Calculated properties

DFT (r2SCAN) predicts that the (10-2) surface plane of LiGd2RuO6 (#14) has an E_vac − E_VBM of 5.0 eV. Experiment gives CaV2O6 (C2/m) a highest zone-centre phonon of 958 cm⁻¹ (powder, Raman spectroscopy). DFT (r2SCAN) predicts that calcium metavanadate (#12) has a highest Γ-point phonon frequency without LO–TO splitting of 1001 cm⁻¹, an absolute Raman efficiency of the dominant line in the 700–1400 cm⁻¹ window of 328.4 10⁻⁹ per cm and steradian, an area of the most intense Raman band in the 700–1400 cm⁻¹ range as a percentage of the full-spectrum area of 14 % and a total Raman efficiency S_tot in the 700–1400 cm⁻¹ window without LO lines of 673.5 10⁻⁹ per cm and steradian. AMSET without the carriers' screening of phonons (r2SCAN's bands fitted to HSE06's, with spin-orbit coupling) gives Ga4GeSb2Se (#121) a POP share of the total hole scattering rate at 300 K (pure crystal) of 85 %, a p-type power factor anisotropy at 300 K (AMSET, best-axis peak over worst-axis value at the same doping) of 1.1, a doping-optimised p-type AMSET power factor along the most favourable axis at 300 K of 20.5 μW/(cm K²), a σ (p = 10¹⁹ cm⁻³, 300 K, AMSET) of 280 S/cm and a hole drift mobility μ computed using AMSET at a carrier density of 10¹⁹ cm⁻³ and 300 K of 175 cm²/(V s). Meep, on r2SCAN with the gap of HSE06 gives TiGe4O10 (#2) an efficiency η of a metalens zone (λ = 633 nm) of 28.6 %. DFT (r2SCAN) predicts that CuZn2AlSe4 (#121) has a ΔE_f of -0.8 eV/atom. r2SCAN+rVV10, with independent particles gives Ga4Te (I4/m) (gap: HSE06, wavelength: 193, period: 100, width: 30, height: 300) an index of refraction of the film at 193 nm of 0.37 and an extinction coefficient k of the film at 193 nm of 2.20. In experiments on AgGaS2 (I-42d), the band gap is 2.73 eV (direct). HSEsol predicts that chalcopyrite silver gallium sulfide has a calculated bandgap energy of 2.2 eV. DFT (r2SCAN) predicts that Sm3Rh4As4 (#71) has a crystal density of 9.16 g cm⁻³, a decomposition energy (negative if stable) of 26 meV atom⁻¹ and a D(E_F) of 0.33 per eV per atom. r2SCAN+rVV10 gives MgAl2GeN4 (#121) a ΔE_f of -1.2 eV/atom. G0W0@r2SCAN predicts that Ca3Al2P4 (C2/c) has a calculated minimum direct band gap (G0W0+SOC) of 2.35 eV and a calculated energy difference between the lowest direct and fundamental quasiparticle gaps (G₀W₀ including spin–orbit coupling) of 0.00 eV. r2SCAN+U gives Cr2P2O7 (C2/m) a ΔE_f of -2.3 eV/atom. DFT (r2SCAN) predicts that MnFe3Al4 (#139) has a V/N of 13 A^3/atom. DFT (r2SCAN) predicts that PdAuTl2 (#164) has a ΔE_f of -0.1 eV/atom. DFT (r2SCAN) predicts that Ti3Mn2Hg (P4/mmm) has a K_0 of 90 GPa. DFT (r2SCAN) gives the (010) surface plane of Sr2Rh5B4 (#69) a surface energy of 1.4 J/m2. the Bethe-Salpeter equation for an X-ray absorption spectrum (on r2SCAN's bands) gives Ba2NdSbO6 (#148) a BSE-calculated cross-section σ at the first peak of the oxygen K-edge NEXAFS spectrum of 1.45 Mb. TASK predicts that ZnInGaSe4 (I-4) has a calculated TASK band gap indirectness (E_dir − E_g) of 0.00 eV. anisotropic Eliashberg theory in r2SCAN predicts that Li3Sc5O8 (#115) (spin-orbit: if heavy) has a T_c (anisotropic Eliashberg, r2SCAN, any SOC correction included) of 0.4 K. phonons alone in r2SCAN, at 300 K gives Pd5InAs (#123) an electron MFP at 300 K (r²SCAN, incl. SOC correction if any) of 28.7 nm and a phonon contribution to the electrical resistivity at 300 K of 12.76 μΩ-cm. hybrid DFT (HSE06) gives BiSb3Te3 (#166) a calculated bandgap energy of 0.0 eV. DFT (r2SCAN) gives Ni3S4 (Fd-3m) a calculated bandgap energy of 0.0 eV. DFT (r2SCAN) predicts that Nd4HgS2 (#63) has a crystal density of 7.17 g cm⁻³, a decomposition energy (negative if stable) of 3 meV atom⁻¹ and a D(E_F) of 0.62 per eV per atom. DFT (r2SCAN) predicts that VWMnB4 (Imm2) has a shear modulus of elasticity of 214 GPa and a tensile modulus of 511 GPa. HSE06, on the structure from r2SCAN+U, of the electrons alone, at long wavelengths gives CuCo2SiO5 (#12) a refractive index n of 1.876 and a double refraction of 0.066. r2SCAN with the coupling to phonons gives HfZr2N3 (#164) a γ (r2SCAN) of 8.30 mJ/(mol K²). r2SCAN+rVV10 predicts that the (210) surface plane of NaSr2AlP3 (#12) has a surface energy of 0.9 J/m2. hybrid DFT (HSE06) predicts that MgCdSe2 (P-4m2) (temperature: 300) has a highest principal lattice thermal conductivity at 300 K from the Peierls–Boltzmann equation with the HSE06 hybrid functional of 8.72 W m-1 K-1, an isotropic average of κ_l at 300 K in the absence of isotopic disorder (HSE06 Boltzmann transport calculation) of 8.54 W m-1 K-1, a Γ_4ph/Γ_total of heat-carrying modes (300 K, BTE, HSE06) of 18.9 %, a κ-weighted median phonon MFP (HSE06, BTE, 300 K) of 94.8 nm, an a-axis lattice thermal conductivity at 300 K (BTE, HSE06) of 8.72 W m-1 K-1 and a BTE-calculated LTC along the b axis at 300 K using HSE06 of 8.72 W m-1 K-1. DFT (r2SCAN) gives SrNiO3 (Pm-3m) a K_0 of 158 GPa. hybrid DFT (HSE06) predicts that Al2SiTe (#164) has a calculated bandgap energy of 0.5 eV. G0W0@r2SCAN (with r2SCAN's spin-orbit coupling added) gives PtAsP (#198) a calculated minimum direct band gap (G0W0+SOC) of 1.73 eV and a calculated energy difference between the lowest direct and fundamental quasiparticle gaps (G₀W₀ including spin–orbit coupling) of 0.61 eV. HSE06 with spin-orbit coupling where it matters, at 300 K predicts that Sr3Ga2N4 (#52) (carriers: electrons) has a density of states effective mass for electrons m_de with the HSE06 hybrid functional of 0.27 m0. r2SCAN+rVV10 predicts that HgZn3Te4 (#31) has an ε(0) of 12.